Crystal  observed  Method  Bulk modulus B [GPa]
rock-salt calcium telluride  bulk modulus = 42 GPa (powder)  DFT-r2SCAN  40